DFT results

Calculations on AlCuLaSi2 (space group No. 107) (in the LaPtAlSi2 lattice) with DFT-HSE06 yield a calculated bandgap energy of 0.00 eV.

Calculations on stannite-type CuInMn2Se4 (space group No. 121) (-1.5% biaxial strain parallel to (001)) with DFT-HSE06 yield a magnetic moment per atom of 0.00 μ_B/atom.

With HSEsol, we obtain for AlBCu2Se4 (space group No. 82) (under uniaxial strain of +3% in the [001] direction) (remark: without LO-TO splitting) a highest-frequency Γ mode without LO–TO splitting of 577 cm-1.

With optB88-vdW, we obtain for At2Cd (space group No. 166) (at 0.5 gigapascals) a calculated direct gap E_g,dir of 1.446 eV.

Calculations on HfS (space group F-43m) with MS1 yield a formation enthalpy of -0.72 eV/atom.

With rMGGAC, we obtain for AcAg2BS4 (space group No. 23) (under uniaxial strain of -3.6% in the [100] direction) a calculated direct gap E_g,dir of 1.119 eV.

With DFT-HSE06, we obtain for MnInGaTe4 (space group I-4) (remark: not the ground state) a maximum site-projected spin moment of 4.500 Bohr magnetons and a hole effective mass (harmonic mean over directions) of 0.267 mₑ.

Calculations on La6Sb2Se3S (space group C2) with HSEsol yield a DOS within ~0.4 eV of E_F of 0.397 states/eV per atom.

Calculations on GeMo2Si3 (space group No. 5) with DFT-r2SCAN yield a mean bond length between the Mo site and its 10 nearest neighbours of 2.645 Å.

Calculations on GeSi (space group No. 164) (-1.5% biaxial strain parallel to (0001)) with TPSS (remark: doubtful: the gap is so narrow that the bands may be crossed or inverted) yield a calculated direct gap E_g,dir of 0.367 eV.

With DFT-r2SCAN, we obtain for L12 trititanium aluminide a cell volume per atom of 16.5 Å³/atom. As measured, Ti3Al (P63/mmc) has a volume of 16.72 Å³/atom (300 K, diffraction).

Calculations on KLiS (space group No. 194) with MACE-MPA-0 (machine-learned potential) yield a formation enthalpy of -1.18 eV/atom.

With DFT-PBEsol, we obtain for CdS5Se3Zn7 (space group No. 156) a calculated direct gap E_g,dir of 1.248 eV.

Calculations on Mg5O6Zn (space group No. 115) (at 6 gigapascals) with SCAN yield a calculated bandgap energy of 2.79 eV.

With rev-vdW-DF2, we obtain for ScNiSn (space group F-43m) (remark: without LO-TO splitting) a highest-frequency Γ mode without LO–TO splitting of 224 cm-1.

With DFT-HSE06, we obtain for BaGe3Pd (space group No. 42) a DOS within ~0.4 eV of E_F of 0.296 states/eV per atom and a highest Γ-point phonon frequency of the simulation cell of 212.2 cm-1.